r²SCAN gives Ti3Co4As4 in Pm a net magnetization of 0.00 Bohr magnetons per atom.
r²SCAN gives tetragonal SrY₂Mg in No. 99 a net magnetization of 0.00 Bohr magnetons per atom.
r²SCAN+U gives hexagonal Pu₃Cl₃F₅ in No. 189 a net magnetization of 1.45 Bohr magnetons per atom.
r²SCAN+U gives In2NpBr6 in P21/c a net magnetization of 0.33 Bohr magnetons per atom.
r²SCAN predicts that tetragonal NpPu₄O₁₀ in No. 87 has a net magnetization of 1.27 Bohr magnetons per atom.
r²SCAN gives TiCrGaC in P-3m1 a net magnetization of 0.00 Bohr magnetons per atom.
r²SCAN gives tetragonal YTa₂Fe₃ in No. 123 a net magnetization of 0.18 Bohr magnetons per atom.
r²SCAN+rVV10 predicts that orthorhombic TlCe₂S₆ in No. 71 has a net magnetization of 0.11 Bohr magnetons per atom.
r²SCAN predicts that tetragonal Ni₁₅IrZn₄ in No. 123 has a net magnetization of 0.41 Bohr magnetons per atom.
r²SCAN gives tetragonal UAsS in No. 129 a net magnetization of 0.90 Bohr magnetons per atom. As measured, UAsS (P4/nmm) has a saturation moment per atom of 0.39 μB (4.2 K, spontaneous moment from easy-axis magnetisation).
r²SCAN predicts that tetragonal BaSr₁₄La in No. 123 has a net magnetization of 0.05 Bohr magnetons per atom.
r²SCAN predicts that V6MnFe in I4/mmm has a net magnetization of 0.00 Bohr magnetons per atom.
r²SCAN gives Mn3NiIr4 in Pmmm a net magnetization of 0.46 Bohr magnetons per atom.
r²SCAN gives monoclinic Li₂Ac₃Tl₄ in No. 12 a net magnetization of 0.08 Bohr magnetons per atom.
r²SCAN+rVV10 gives Cs3AcU2Se6 in C2/m a net magnetization of 0.50 Bohr magnetons per atom.
r²SCAN predicts that monoclinic Rh₃Pt₂Cu in No. 12 has a net magnetization of 0.39 Bohr magnetons per atom.